First-principles data

According to HSE, La2Cu2GeSn (P-6m2) (remark: doubtful: the average over energy may be far from the value at the Fermi level itself, and can even change the other way) has an electronic DOS in a window of about ±0.2 eV centered on the Fermi energy of 0.210 states/eV per atom. According to DFT-LDA, ordered Sn0.75Ge0.25Te (Pm-3m, no. 221) (remark: doubtful: the cell and its end members may not have kept one structure) has a mixing energy relative to SnTe and GeTe in the Fm-3m structure of 19.81 meV per atom. According to r²SCAN, AgZnZr (P-6m2, no. 187) has a volume of 18 Å³/atom. According to GGA-PBEsol, Cs2Mg2Au2SeS3 (Cm) has a polycrystalline shear wave velocity of 1.358 km/s and a Debye temperature from elastic constants of 151.0 K. According to r²SCAN+rVV10+SOC, BCo (Cmcm, no. 63) has a volume of 8 Å³/atom. Experimentally, BCo (Pnma) has a volume of 7.86 Å³/atom (diffraction). According to mBEEF, Ge5Pb3 (Amm2, no. 38) has a theoretical electronic band gap of 0.0 eV. At the r²SCAN level, C2NbTi (Pmm2, no. 25) shows an E_form of -0.3 eV atom⁻¹. At the PET-MAD-S 1.6 (machine-learned potential) level, AlMo3PdTi3 (R3, no. 146) shows a volume of 15 Å³/atom. According to HSE, AlB2-type ZrB2 (P6/mmm) (-2.4% uniaxial strain along [1-100], other dimensions held) has a theoretical electronic band gap of 0.0 eV. At the HSE12 level, Ca4ClHN2 (R-3m, no. 166) shows a theoretical smallest valence-to-conduction band gap at the same k-point of 3.566 eV. At the PET-OMat-S (machine-learned potential) level, CaNiSn (P4/nmm, no. 129) (in the CaNiGe lattice) (remark: without LO-TO splitting) shows a highest-frequency Γ mode without LO–TO splitting of 250 cm-1. According to r²SCAN, CuSn3Sr (I4mm, no. 107) (in the SrCuGe3 lattice) has an average nearest-neighbor distance of 2.564 angstrom and an average first-shell bond length around the Sn site of 2.649 angstrom. According to PET-OMAD-S (machine-learned potential), Co2Cu3NiSn6 (R-3, no. 148) (at 8 gigapascals) has a volume of 16 Å³/atom. At the HSE level, Ag2Cu2Te4Ti (I-42m, no. 121) ((001)-plane biaxial strain: +1.5%, cell clamped out of plane) (remark: without LO-TO splitting) shows a highest-frequency Γ mode without LO–TO splitting of 272 cm-1. At the GGA-PBEsol level, GdKTe2 (R-3m, no. 166) (-0.8% axial strain in the [0001] direction) shows a net magnetic moment μ of 1.8 μ_B/atom. According to MACE-MPA-0 (machine-learned potential), AgSr2Zn (P4/mmm, no. 123) has a volume of 31 Å³/atom. According to GGA-PBEsol, AlBP2 (R3m, no. 160) (at 8 gigapascals) (remark: without LO-TO splitting) has a highest-frequency Γ mode without LO–TO splitting of 741 cm-1. At the r²SCAN level, AlOSc2 (P63/mmc, no. 194) shows a theoretical density of 3.530 g/cm^3, an average nearest-neighbor distance of 2.403 angstrom, a lattice constant a of 3.190 angstrom, a c-axis length of 14.18 angstrom and a mean bond length between the O site and its 6 nearest neighbours of 2.221 angstrom. At the PBEsol+D3 level, AuSiAs (R3m) shows a volume of 22 Å³/atom. According to r²SCAN, CrSb4W (I422, no. 97) has a theoretical electronic band gap of 0.0 eV. At the rVV10 level, PtTeClF (P-1) shows a shear modulus (VRH average) of 14.48 GPa, a VRH Young's modulus of 37.59 GPa, a highest zone-center phonon frequency of the computed cell of 348.7 cm-1 and a ν_VRH of 0.297. According to GGA-PBEsol, δ′-NNb has an E_form of -1.3 eV atom⁻¹. Measurements on NNb (phase not stated) find a formation enthalpy of -236.4 kJ/mol, or -1.225 eV/atom (298.15 K). At the HSE level, CsAg2Br3 (Immm) shows an E_form of -1.0 eV atom⁻¹. At the PET-OMAD-S (machine-learned potential) level, Sn6Si3Ge (R3m) (at 4.5 GPa) shows a lowest optical phonon frequency at Γ (imaginary shown as negative) of 14.47 cm-1. According to HSE, Sc4GaN5 (R-3m) has an average electron effective mass of 0.34 m0. At the BEEF-vdW level, Zr2Pt3In2 (R-3m) shows a volume of 21 Å³/atom. At the PET-OMAD-S (machine-learned potential) level, AlSnZr6 (P4/mmm, no. 123) shows an E_form of -0.4 eV atom⁻¹. At the GW (G₀W₀@r²SCAN) level, S2SeTe2Zn5 (Cm, no. 8) (-1% (001) biaxial strain) shows a theoretical electronic band gap of 2.3 eV. At the HSE level, O2SrZn (P3121, no. 152) shows a reciprocal of the direction-averaged inverse hole effective mass of 2.492 m0, a shear modulus (VRH average) of 34.31 GPa, a VRH Young's modulus of 92.40 GPa, a C11 of 153.7 GPa, a C12 of 90.94 GPa and a C13 of 70.63 GPa. At the r²SCAN level, NbPt (Pmma) shows a polycrystalline shear wave velocity of 2.725 km/s and a Debye temperature from elastic constants of 358.3 K. According to GGA-PBEsol, Ge2Sc (Cmcm, no. 63) (+2.4% axial strain in the [001] direction) has a volume of 18 Å³/atom. At the EAM (force field) level, NiCu2Al (P4/mmm) (remark: without LO-TO splitting) shows a highest-frequency Γ mode without LO–TO splitting of 300 cm-1.